Formula, Symmetry, Method, Enthalpy of formation [eV per atom], experimental value
SrCdZnSb₂, "P3m1, #156", r2SCAN, -0.60, -
Li₂Zn₂S₃, "R3̄m, #166", HSE06+D3, -1.05, -
Ga₄As₄H₄IBr₃, "Pm, #6", r2SCAN+rVV10, -0.39, -
Mn₂PdAl₂B₂, "Cmmm, #65", r2SCAN, -0.54, -
Sc4Nb4C3N5, R-3m, r2SCAN, -1.50, -
niobium oxide arsenate, "P1̄, #2", HSE06, -1.89, -
NaCaGa4P4, P-3m1, PBEsol, -0.51, -
pyrochlore lutetium titanate, "Fd3̄m, #227", PBEsol, -3.37, -
Sr₂VWO₆, "P4/mmm, #123", r2SCAN, -2.88, -
CaFe2O4-type BaLa₂O₄, -, SCAN, -3.48, -
LiSi₆C₆, "P3m1, #156", r2SCAN, -0.25, -
PdSi₃P₄, "I4̄2m, #121", r2SCAN, -0.25, -
Mg₄As₂O, "Fd3̄m, #227", r2SCAN, -0.94, -
alpha-GeTe, R3m, r2SCAN+rVV10, -0.04, formation enthalpy = -7.8 kcal/mol (298 K)
Sc3Ni2Os4, Cmcm, r2SCAN, -0.43, -
K2NiTe2, Immm, r2SCAN+rVV10, -0.78, -
Re6RuOs, P-6m2, r2SCAN, -0.06, -
Cu3Au-type Pd₃Sn, -, r2SCAN, -0.50, -
Mg₄VO₅, "I4/mmm, #139", r2SCAN+U, -2.85, -
Pd2Cu3, C2/m, r2SCAN, -0.10, -
ordered TiGe₁.₅Si₀.₅, "Pmma, #51", r2SCAN, -0.43, -
LiMg₃SnB₄H, "P3m1, #156", r2SCAN, -0.17, -
orthorhombic silicon diselenide, -, r2SCAN+rVV10, -0.49, "formation enthalpy = -180 kJ/mol (298 K, thermochemical tables)"
La2BeO4, P21/c, r2SCAN, -3.47, -